| Formula | Symmetry | Case | Functional | Remark | Result | expt. |
|---|---|---|---|---|---|---|
| RbLaHgBr<sub>6</sub> | No. 149 | at 1 GPa | HSEsol | - | calculated minimum direct energy gap 3.310 eV | - |
| anatase TiO2 | I41/amd | +3% shear strain between [100] and [001] | DFT-r2SCAN | - | calculated minimum direct energy gap 2.868 eV | unstrained TiO2 (anatase, I41/amd): smallest direct gap = 3.5 eV |
| CaSb2SnO6 | R3 | +1.5% shear strain between [1-100] and [0001] | r²SCANh | - | calculated minimum direct energy gap 4.302 eV | - |
| CdGaAsSe | No. 160 | - | DFT-r2SCAN | - | calculated minimum direct energy gap 0.599 eV | - |
| ordered K<sub>0.5</sub>Rb<sub>0.5</sub>AlTe<sub>2</sub> | No. 10 | - | DFT-HSE06 | - | calculated minimum direct energy gap 2.686 eV | - |
| MoN<sub>2</sub> (molybdenum dinitride) | No. 187 | -3% equibiaxial strain in (0001), other strain components zero | SCAN | - | calculated minimum direct energy gap 1.434 eV | - |
| HfS<sub>2</sub> (hafnium disulphide) | No. 166 | - | r²SCAN+rVV10 | - | calculated minimum direct energy gap 2.323 eV | - |
| ZnPbP2 | I-42d | +2% biaxial strain in the (001) plane | DFT-HSE06 | - | calculated minimum direct energy gap 0.412 eV; energy relative to the unstrained structure 5.663 meV/atom; average in-plane stress (tensile positive) 2.037 GPa | - |
| ordered Ga<sub>0.75</sub>Al<sub>0.25</sub>P<sub>0.25</sub>As<sub>0.75</sub> | No. 25 | - | evGW@r²SCAN | - | calculated minimum direct energy gap 2.045 eV | - |
| ordered In<sub>0.75</sub>Al<sub>0.25</sub>P<sub>0.75</sub>As<sub>0.25</sub> | No. 160 | - | DFT-HSE06 | - | calculated minimum direct energy gap 1.698 eV | - |
| InGaS<sub>3</sub> | No. 11 | - | HSE06+D3(BJ) | - | calculated minimum direct energy gap 2.884 eV | InGaS3 (P61): band gap = 2.73 eV (imaging spectroscopic ellipsometry) |
| SrGaPO | P3m1 | - | TASK | - | calculated minimum direct energy gap 3.274 eV | - |
| ordered Sr<sub>1.5</sub>Ca<sub>0.5</sub>NF | No. 166 | - | DSH | - | calculated minimum direct energy gap 3.356 eV | - |
| Zn2HfO4 | C2/m | - | DFT-HSE06 | - | calculated minimum direct energy gap 4.582 eV | - |
| BeSe (beryllium selenide) | No. 136 | - | RS-DDH | - | calculated minimum direct energy gap 4.533 eV | BeSe (zincblende, F-43m): smallest direct gap = 5.5 eV (direct gap at zone centre) |
| Ga<sub>2</sub>S<sub>2</sub>Te | No. 9 | +3% uniaxial strain parallel to [100] | LMBJ | - | calculated minimum direct energy gap 2.677 eV | - |
| ordered Mg<sub>0.2</sub>Cd<sub>0.4</sub>Zn<sub>0.4</sub>S | No. 44 | - | HSEsol | - | calculated minimum direct energy gap 2.715 eV; harmonic mean of the directional hole effective masses 0.533 m0; VRH shear modulus G 24.13 GPa; polycrystalline Young's modulus (Hill) 64.95 GPa; Poisson's ratio (Voigt–Reuss–Hill average) 0.346; longitudinal sound speed in the polycrystalline material 5.003 km/s | - |
| TiFeCoGa | No. 216 | - | DFT-r2SCAN | doubtful: the gap is so narrow that the bands may be crossed or inverted | calculated minimum direct energy gap 0.089 eV | - |
| cadmium metagermanate ilmenite | No. 148 | - | optPBE-vdW | - | calculated minimum direct energy gap 1.573 eV | - |
| Ca4SSe3 | Cmmm | -3.6% biaxial strain in the (001) plane, other dimensions held | DFT-r2SCAN | - | calculated minimum direct energy gap 2.262 eV | - |
| pyrite-type zinc diselenide | No. 205 | - | DFT-r2SCAN | - | calculated minimum direct energy gap 1.347 eV | - |
| ScInY2N4 | Cm | - | DFT-HSE06 | - | calculated minimum direct energy gap 2.313 eV | - |
| N (elemental nitrogen) | No. 15 | -1% uniaxial strain parallel to [001] | revPBE0 | - | calculated minimum direct energy gap 10.56 eV | N2 (Pa-3): optical gap = 8.5 eV (film, 6 K, VUV absorption) |
| ordered Cs<sub>0.5</sub>K<sub>0.5</sub>Br | No. 225 | - | DD-RSH-CAM | - | calculated minimum direct energy gap 7.188 eV | - |